At the PBEsol level, tetragonal NaAlSi in P4/nmm, tetragonal ([001] axis strained by +1.5%, remaining dimensions unchanged) (remark: without LO-TO splitting) shows a top zone-centre optical mode of 397 cm^-1.
At the PBE level, alpha-Sc (pressurized to 1.5 GPa) shows a cell volume per atom of 24.0 Å³/atom. Measurements on Sc (P63/mmc) at ambient pressure find a volume of 24.81 Å³/atom (diffraction).
According to MACE-MPA-0 (machine-learned potential), orthorhombic GePb2O6 in C222, orthorhombic has a cell volume per atom of 23.6 Å³/atom.
At the PBEsol level, tetragonal MoGe2 (biaxial ε_∥ = +1%, (001) plane) shows an out-of-plane strain ε_⊥ for the (001) orientation of -0.464 %.
At the GW (G0W0@PBEsol) level, monoclinic PbGe3S4 in Pm, monoclinic shows a calculated band gap of 1.01 eV.
At the WC level, monoclinic Sn3SiGe4 in Cm, monoclinic (biaxial ε_∥ = +1%, (001) plane) shows a cell volume per atom of 27.6 Å³/atom.
At the r²SCAN level, monoclinic Mg4IBr7 in Cm, monoclinic shows a mean distance between the magnesium site and the 6 closest atoms of 2.717 Å.
At the PBEsol level, orthorhombic PdCuSn8 in C222, orthorhombic shows a cell volume per atom of 23.4 Å³/atom.